Calculated properties

DFT-PBE run on BaTiO3 (BTO) (Amm2), under uniaxial strain of +3% in the [010] direction finished: computed bandgap energy = 2.55 eV [expt.: unstrained BaTiO3 (P4mm): band gap = 3.25 eV]
DFT-PBE run on AlSn (P-6m2) finished: average volume per atom = 25.4 Å³/atom
DFT (r2SCAN) run on wurtzite cadmium telluride (P63mc), initial structure: wurtzite finished: computed bandgap energy = 1.20 eV [expt.: CdTe (P63mc): band gap = 1.47 eV (film, UV-Vis absorption)]
PW91 run on ordered KIn1.5Ga1.5 (R3m) finished: formation energy = 0.02 eV/atom
DFT-PBE run on Ge2N2O (Cmc21), (100) plane strained biaxially by -1% finished: lattice parameter along the a axis = 9.473 Å, lattice parameter b = 5.781 Å, unit-cell edge length c = 5.127 Å, volumetric mass density = 4.478 g cm⁻³, average nearest-neighbour interatomic distance = 1.802 Å, shortest Ge–neighbor distance in the first coordination shell = 1.781 Å [expt.: Ge2N2O (Cmc21): a = 9.312, b = 5.755, c = 5.105 Å (diffraction, on the paper's own axes)]
PET-OMat-S (machine-learned potential) run on Cu2NiSn (Cmcm), (001) plane strained biaxially by +1% finished: total energy per atom referenced to zero strain = 1.386 meV/atom, mean in-plane normal stress in the tension-positive convention = 1.556 GPa
DFT-PBE run on Bi2Te3 (bismuth(III) telluride) (R-3m) finished: computed min. direct gap = 0.262 eV [expt.: smallest direct gap = 0.18 eV]
PW91 run on VTaO4 (Cmmm), (100) plane strained biaxially by +1% finished: N(E) within ~0.2 eV of E_F = 0.557 states/eV per atom, spin polarisation near the Fermi level = 97.22 %, highest spin magnetic moment among all atomic sites = 1.723 μB
MACE-MPA-0 (machine-learned potential) run on Li6CS (P-6m2) (remark: without LO-TO splitting) finished: top zone-centre optical mode = 502 1/cm
DFT-PBEsol run on defect chalcopyrite zinc indium selenide, (001) plane strained biaxially by +1.5% finished: frequency of the lowest Γ-point optical mode (negative values denote imaginary frequencies) = 65.49 1/cm
PET-OMAD-S (machine-learned potential) run on Ga2AlAs3 (P3m1), (10-10) plane strained biaxially by -0.8% (remark: without LO-TO splitting) finished: top zone-centre optical mode = 362 1/cm
hybrid DFT (HSE06) run on ScAl5N6 (C2/m), under uniaxial strain of +2% in the [010] direction finished: computed bandgap energy = 3.78 eV
DFT-PBE run on InScAl2N4 (P3m1), (10-10) plane strained biaxially by -1% finished: hole effective mass (harmonic mean over directions) = 0.830 mₑ, total energy per atom referenced to zero strain = 2.304 meV/atom, mean in-plane normal stress in the tension-positive convention = -2.813 GPa
GW (G0W0 from PBE) run on SnPbSeTe (Pmn21) (remark: doubtful: the k-points may have missed a band edge, or a crossing of bands) finished: computed bandgap energy = 0.82 eV
DFT-PBEsol run on BaPbHf2O6 (Pmm2), +2.4% uniaxial strain along [001] finished: frequency of the lowest Γ-point optical mode (negative values denote imaginary frequencies) = 39.06 1/cm, mean electronic dielectric constant ε_∞ = 5.275, direction-averaged n(0) = 2.297
DFT-PBE run on ordered Sn0.25Ge0.375Si0.375 (Cm), under uniaxial strain of -0.5% in the [100] direction finished: average volume per atom = 25.3 Å³/atom
PBE+D3(BJ) run on Ti3Se4Te2 (P-3m1), fixed Hf3Se4Te2 cell (remark: doubtful) finished: N(E) within ~0.2 eV of E_F = 0.397 states/eV per atom
optB86b-vdW run on VTaC2 (P4/mmm) finished: computed bandgap energy = 0.00 eV
DFT-PBE run on Al2PCl (Pmn21) finished: formation energy = -0.61 eV/atom
PET-OMat-S (machine-learned potential) run on Sc2GaN3 (Immm) finished: formation energy = -1.28 eV/atom
rSCAN run on LaFe2P2 (I4/mmm), at 2.5 gigapascals finished: N(E) within ~0.2 eV of E_F = 0.683 states/eV per atom
PET-OMat-S (machine-learned potential) run on PtAgCuTa (Pmmm) (remark: without LO-TO splitting) finished: top zone-centre optical mode = 181 1/cm
PET-OMat-S (machine-learned potential) run on Mo2CrN3 (Cmc21) finished: frequency of the lowest Γ-point optical mode (negative values denote imaginary frequencies) = 110.7 1/cm
DFT-PBEsol run on Mo4Re (C2/m) finished: average volume per atom = 15.2 Å³/atom